According to r2SCAN, BaSr2Ti3O9 (P4/mmm) (-0.5% biaxial strain in the (100) plane) has a volume of 12.2 Å³ per atom.
At the SevenNet-0 (machine-learned potential) level, CsKVF2Br4 (I-4m2) shows a volume of 32.0 Å³ per atom.
At the r2SCAN level, fcc Ta shows a volume of 18.7 Å³ per atom. As measured, Ta (P-421m) has a volume of 18.44 Å³/atom (295 K, diffraction).
According to r2SCAN, NbTi2VO8 (Cmm2, #35) has a volume of 10.7 Å³ per atom.
According to PBEsol, Ag3BrI2 (Imm2, #44) has a volume of 31.9 Å³ per atom.
At the PBEsol level, Y4Sb3S (Pmm2) shows a volume of 27.5 Å³ per atom.
According to vdW-DF2, Pd2ZrLaGe2 (P-3m1, #164) has a volume of 22.0 Å³ per atom.
At the PET-MAD-S 1.6+D3(BJ) (machine-learned potential) level, C9H5N (P-1, #2) (P = 1 GPa) shows a volume of 10.1 Å³ per atom. As measured, C9H5N (P-1) at ambient pressure has a volume of 11.28 Å³/atom (120 K, diffraction).
According to BEEF-vdW, Mo2Ir2Si3Ge (P4mm, #99) has a volume of 14.1 Å³ per atom.
According to r2SCAN, coesite (SiO2) (ε_biax = -2% in the (100) plane) has a volume of 11.1 Å³ per atom. Measurements on unstrained SiO2 (C2/c) find a volume of 11.39 Å³/atom (diffraction).
At the OFR2 level, L12 AgCu3 (Pm-3m) shows a volume of 12.7 Å³ per atom.
According to SevenNet-l3i5 (machine-learned potential), Sn5STe4 (R3m, #160) (ε_biax = +1% in the (11-20) plane) has a volume of 31.8 Å³ per atom.
At the MACE-MPA-0 (machine-learned potential) level, Ti2Co3Si (P63/mmc) shows a volume of 12.3 Å³ per atom.
According to HSE06, TiK2Br4I2 (C2/m, #12) has a volume of 36.3 Å³ per atom.
According to GFN1-xTB (tight binding), B7N4P3 (I-4m2, #119) has a volume of 8.3 Å³ per atom.
According to SevenNet-l3i5 (machine-learned potential), ScYCs2Te4 (P-3m1, #164) has a volume of 38.8 Å³ per atom.